Calculated properties

## Zr₂SSe₃ [P-3m1]
GFN1-xTB (tight binding) results
remark: doubtful: it relaxed to a cell whose proportions differ from the given one's by over 8%
DOS within ~0.4 eV of EF: 0.610 states/eV per atom

## Nb₂CN [Fd-3m]
vdW-DF-cx results
DOS within ~0.4 eV of EF: 0.359 states/eV per atom

## Mg14SnSb [Amm2], -2.4% biaxial strain in the (001) plane, other dimensions held
GGA-PBEsol results
DOS within ~0.4 eV of EF: 0.421 states/eV per atom
avg. in-plane stress (+ = tension): -2.754 GPa

## GaIn₅Sb₆ [C2/m]
LDA results
remark: doubtful
DOS within ~0.4 eV of EF: 0.549 states/eV per atom

## Cu₃PS₄ [P2₁]
GGA-PBEsol results
DOS within ~0.4 eV of EF: 0.464 states/eV per atom
total-energy difference E − E(ordered Pmn21): 122.3 meV atom⁻¹

## Li2CuO2 [Immm]
revPBE results
DOS within ~0.4 eV of EF: 0.113 states/eV per atom
near-EF spin polarization: -3.81 %
maximum local spin moment: 0.567 μ_B
expt.: ordered moment 0.963 μB (orthorhombic Immm, single crystal, for Cu, 2 K, single-crystal neutron diffraction)

## MoWO₄ [P2₁/c]
LDA results
remark: doubtful
DOS within ~0.4 eV of EF: 0.351 states/eV per atom

## RuCo3Si8 [C2/m], at 6 GPa
AM05 results
DOS within ~0.4 eV of EF: 0.386 states/eV per atom